Calculated properties

## YTiO₃ [Pm3̄m]
DFT-PBEsol results
average volume per atom: 11.3 Å³/atom
lab value: YTiO3 (Pnma): volume 11.55 Å³/atom (293 K, diffraction)

## Zr₃O [P6₃22], under biaxial strain of +1% in the (101̄0) plane
DFT-PBEsol results
E_strain: 2.188 meV/atom
average in-plane stress (tensile positive): 2.163 GPa

## theophrastite (H₂NiO₂), under biaxial strain of +0.75% in the (0001) plane
rev-vdW-DF2 results
unit-cell edge length a: 3.166 Å
c: 4.417 Å
crystallographic density D_x: 4.014 g/cm3
average nearest-neighbor distance ⟨d_NN⟩: 1.200 Å
minimum first-shell coordination distance d_min of Ni: 2.078 Å
longest Ni–X distance (X = first-shell neighbor): 2.078 Å
lab value: unstrained H2NiO2 (CdI2 type, P-3m1): a = 3.123, c = 4.604 Å; unstrained H2NiO2 (β, P-3m1): density 3.97 g/cm³

## NbS₂Br₂, two-dimensional (2D) nanosheet
DFT-PBEsol results
in-plane ⟨Y_2D⟩: 47.36 N/m

## In₂GaTe₂Se [P3m1], under biaxial strain of -1.5% in the (0001) plane
PET-OMAD-S (machine-learned potential) results
average volume per atom: 25.7 Å³/atom

## Pb₂SSe [P4/nmm]
rVV10 results
average volume per atom: 28.9 Å³/atom

## Na2HCl [R-3m], +1% biaxial strain in the (10-10) plane, other dimensions held
PBEsol+D3(BJ) results
lowest ω_opt(Γ) (< 0 if imaginary): 146.1 cm⁻¹

## TaMoN2 [P-6m2]
RPBE results
density of states N(E) averaged over approximately E_F ± 0.2 eV: 0.412 states/eV per atom